{"compound": "wolframite nickel tungstate", "system": "magnetic moments reversed on every other (100) plane", "method": "r2SCAN", "density [g/cm³]": 7.979, "mean distance to the nearest neighbour [Å]": 1.883}
{"compound": "tetragonal CsAuCl3 perovskite", "space_group": "I4/mmm", "method": "r2SCAN", "density [g/cm³]": 4.739, "mean distance to the nearest neighbour [Å]": 2.613, "lattice constant a [Å]": 7.464, "lattice constant c [Å]": 10.97, "mean distance from the Cl site to its first shell of neighbours [Å]": 2.329, "observed": "a = 7.49, c = 10.87 Å (tetragonal perovskite superlattice)"}
{"compound": "HfSi2O6", "space_group": "C2", "method": "PBE", "density [g/cm³]": 3.773, "mean distance to the nearest neighbour [Å]": 1.664, "lattice constant a [Å]": 9.894, "lattice constant b [Å]": 5.009, "lattice constant c [Å]": 5.876, "β of the conventional cell [°]": 91.78}
{"compound": "MgCd3Se2Te2", "space_group": "P3m1", "method": "PBE", "density [g/cm³]": 4.982, "mean distance to the nearest neighbour [Å]": 2.728, "lattice constant a [Å]": 4.502, "lattice constant c [Å]": 14.71, "mean distance from the Mg site to its 4 nearest neighbours [Å]": 2.789}
{"compound": "Zr3HfSe8", "space_group": "P-43m", "method": "PBEsol", "density [g/cm³]": 6.473, "mean distance to the nearest neighbour [Å]": 2.657, "lattice constant a [Å]": 6.527, "mean distance from the Se site to its first shell of neighbours [Å]": 3.061}
{"compound": "hafnium silicate (HfSiO4)", "space_group": "Fmmm", "method": "PBE", "density [g/cm³]": 3.138, "mean distance to the nearest neighbour [Å]": 1.729, "lattice constant a [Å]": 5.595, "lattice constant b [Å]": 13.58, "lattice constant c [Å]": 15.07, "mean distance from the Hf site to its 4 nearest neighbours [Å]": 1.934, "observed": "HfSiO4 (tetragonal, I41/amd): density = 7 g/cm³ (298 K)"}
{"compound": "SiSn", "space_group": "P6_3mc", "method": "PBEsol", "density [g/cm³]": 4.531, "mean distance to the nearest neighbour [Å]": 2.591, "lattice constant a [Å]": 4.224, "lattice constant c [Å]": 6.964, "mean distance from the Sn site to its 4 nearest neighbours [Å]": 2.595}
{"compound": "germanium dioxide (GeO2)", "space_group": "P4_32_12", "method": "PBE", "density [g/cm³]": 3.671, "mean distance to the nearest neighbour [Å]": 1.765, "lattice constant a [Å]": 5.092, "lattice constant c [Å]": 7.300, "mean distance from the Ge site to its 4 nearest neighbours [Å]": 1.767, "observed": "a = 4.99, c = 7.06 Å (α-cristobalite type); GeO2 (phase not stated): density = 4.228 g/cm³ (given as specific gravity)"}
{"compound": "Cs2NaAlF6", "space_group": "Fm-3m", "method": "LDA", "density [g/cm³]": 4.853, "mean distance to the nearest neighbour [Å]": 2.108, "lattice constant a [Å]": 8.379, "mean distance from the Al site to its 6 nearest neighbours [Å]": 1.824, "observed": "a = 8.628 Å (cubic elpasolite, high-pressure form)"}
{"compound": "InGa4AlSb6", "space_group": "P3m1", "method": "r2SCAN", "density [g/cm³]": 5.306, "mean distance to the nearest neighbour [Å]": 2.677, "lattice constant a [Å]": 4.379, "lattice constant c [Å]": 21.70, "mean distance from the Sb site to its 4 nearest neighbours [Å]": 2.693}
{"compound": "Co8GeSi3", "space_group": "Pm", "method": "PBEsol", "density [g/cm³]": 8.315, "mean distance to the nearest neighbour [Å]": 2.293, "lattice constant a [Å]": 4.845, "lattice constant b [Å]": 3.690, "lattice constant c [Å]": 7.019, "β of the conventional cell [°]": 90.14}
{"compound": "LiNaTe2", "space_group": "P3m1", "method": "PBEsol", "density [g/cm³]": 4.232, "mean distance to the nearest neighbour [Å]": 2.956, "lattice constant a [Å]": 4.760, "lattice constant c [Å]": 11.40, "mean distance from the Te site to its first shell of neighbours [Å]": 2.846}
{"compound": "Zr3Al3C5", "space_group": "P63/mmc", "method": "r2SCAN", "density [g/cm³]": 5.132, "mean distance to the nearest neighbour [Å]": 2.144, "lattice constant a [Å]": 3.348, "lattice constant c [Å]": 27.64, "mean distance from the Zr site to its 6 nearest neighbours [Å]": 2.392, "observed": "density = 5.02 g/cm³ (ceramic), a = 3.347, c = 27.642 Å (powder, X-ray diffraction)"}
{"compound": "HfCd2O4", "space_group": "Pbam", "method": "PBE", "density [g/cm³]": 8.218, "mean distance to the nearest neighbour [Å]": 2.147, "lattice constant a [Å]": 5.562, "lattice constant b [Å]": 10.49, "lattice constant c [Å]": 3.238, "mean distance from the Hf site to its 6 nearest neighbours [Å]": 2.115}
{"compound": "rock-salt silicon carbide", "space_group": "Fm-3m", "method": "PBE", "density [g/cm³]": 3.989, "mean distance to the nearest neighbour [Å]": 2.028, "lattice constant a [Å]": 4.057, "shortest distance from Si to another atom [Å]": 2.028, "observed": "SiC (carborundum): density = 3.17 g/cm³"}
{"compound": "Zr6NiZn", "space_group": "Pm-3", "method": "PBEsol", "density [g/cm³]": 7.222, "mean distance to the nearest neighbour [Å]": 2.731, "lattice constant a [Å]": 5.364, "mean distance from the Zr site to its 14 nearest neighbours [Å]": 3.117}
{"compound": "In3Ga4AlTe8", "space_group": "P3m1", "method": "PBE+D3(BJ)", "density [g/cm³]": 5.450, "mean distance to the nearest neighbour [Å]": 2.665, "lattice constant a [Å]": 4.159, "lattice constant c [Å]": 33.98, "mean distance from the Te site to its 3 nearest neighbours [Å]": 2.750}
{"compound": "Sb2S3", "space_group": "C2/m", "method": "PBE+D3(BJ)", "density [g/cm³]": 4.736, "mean distance to the nearest neighbour [Å]": 2.514, "lattice constant a [Å]": 14.01, "lattice constant b [Å]": 3.797, "lattice constant c [Å]": 9.002, "β of the conventional cell [°]": 95.66, "observed": "Sb2S3 (stibnite, Pnma): density = 4.63 g/cm³ (calculated from X-ray cell)"}
{"compound": "SiGeO4", "space_group": "Pmn2_1", "method": "PBE", "density [g/cm³]": 5.134, "mean distance to the nearest neighbour [Å]": 1.828, "lattice constant a [Å]": 2.800, "lattice constant b [Å]": 8.749, "lattice constant c [Å]": 4.349, "mean distance from the Si site to its 6 nearest neighbours [Å]": 1.817}
{"compound": "cubic silver oxide", "method": "LDA", "density [g/cm³]": 7.720, "mean distance to the nearest neighbour [Å]": 2.008, "lattice constant a [Å]": 4.637, "mean distance from the Ag site to its 2 nearest neighbours [Å]": 2.008, "observed": "density = 7.243 g/cm³ (cubic, 298 K, X-ray density), a = 4.72 Å (cubic, 298 K)"}
{"compound": "Ti2W3Hf3C4", "space_group": "P3m1", "method": "PBEsol", "density [g/cm³]": 12.41, "mean distance to the nearest neighbour [Å]": 2.308, "lattice constant a [Å]": 3.105, "lattice constant c [Å]": 19.72, "mean distance from the Ti site to its 12 nearest neighbours [Å]": 3.058}
{"compound": "Al4LuCaGe4", "space_group": "P2/m", "method": "PBE", "density [g/cm³]": 4.836, "mean distance to the nearest neighbour [Å]": 2.632, "lattice constant a [Å]": 6.753, "lattice constant b [Å]": 4.224, "lattice constant c [Å]": 7.383, "β of the conventional cell [°]": 90.13}
{"compound": "W2Hf2CaS6", "space_group": "P4/mmm", "method": "PBEsol", "density [g/cm³]": 7.612, "mean distance to the nearest neighbour [Å]": 2.500, "lattice constant a [Å]": 4.789, "lattice constant c [Å]": 9.104, "mean distance from the Ca site to its 12 nearest neighbours [Å]": 3.270}
{"compound": "BiIn2Ag9", "space_group": "P2/m", "method": "PBEsol", "density [g/cm³]": 10.60, "mean distance to the nearest neighbour [Å]": 2.907, "lattice constant a [Å]": 5.941, "lattice constant b [Å]": 4.156, "lattice constant c [Å]": 9.395, "β of the conventional cell [°]": 107.9}
{"compound": "antifluorite Be2Si", "system": "under biaxial strain of +1% in the (001) plane", "method": "PBEsol", "density [g/cm³]": 2.093, "mean distance to the nearest neighbour [Å]": 2.282, "shortest distance from Si to its first shell of neighbours [Å]": 2.282, "longest distance from Si to its first shell of neighbours [Å]": 2.282, "strain normal to the (001) plane [%]": -1.258}
{"compound": "Mo2S3Te", "space_group": "P-6m2", "system": "ordered P3m1 structure with 12% unlike-atom pairs", "method": "rev-vdW-DF2", "density [g/cm³]": 5.896, "mean distance to the nearest neighbour [Å]": 2.496, "lattice constant a [Å]": 3.253, "lattice constant c [Å]": 25.54}
{"compound": "CoNiO2", "space_group": "R-3m", "method": "PBE", "density [g/cm³]": 6.374, "mean distance to the nearest neighbour [Å]": 1.845, "lattice constant a [Å]": 2.830, "lattice constant c [Å]": 16.86, "mean distance from the Ni site to its 2 nearest neighbours [Å]": 1.823}
{"compound": "Hg3Se2Te", "space_group": "P3m1", "method": "PBEsol", "density [g/cm³]": 7.954, "mean distance to the nearest neighbour [Å]": 2.688, "lattice constant a [Å]": 4.432, "lattice constant c [Å]": 21.78, "mean distance from the Hg site to its 4 nearest neighbours [Å]": 2.719}
{"compound": "rock-salt cadmium telluride", "method": "PBEsol", "density [g/cm³]": 7.348, "mean distance to the nearest neighbour [Å]": 3.004, "lattice constant a [Å]": 6.009, "mean distance from the Cd site to its 6 nearest neighbours [Å]": 3.004, "observed": "CdTe (zincblende, F-43m): density = 5.854 g/cm³"}
{"compound": "bismuth scandate (BiScO3)", "space_group": "Pm-3m", "method": "PBEsol", "density [g/cm³]": 7.673, "mean distance to the nearest neighbour [Å]": 2.181, "lattice constant a [Å]": 4.028, "shortest distance from Bi to another atom [Å]": 2.848}
{"compound": "HfZrPb2O6", "space_group": "I4mm", "method": "PBEsol", "density [g/cm³]": 9.114, "mean distance to the nearest neighbour [Å]": 2.130, "lattice constant a [Å]": 5.811, "lattice constant c [Å]": 8.419, "mean distance from the Hf site to its 6 nearest neighbours [Å]": 2.074}
{"compound": "MoMnSi2", "space_group": "P2_1", "method": "PBE", "density [g/cm³]": 6.449, "mean distance to the nearest neighbour [Å]": 2.387, "lattice constant a [Å]": 4.751, "lattice constant b [Å]": 4.713, "lattice constant c [Å]": 4.763, "β of the conventional cell [°]": 90.70}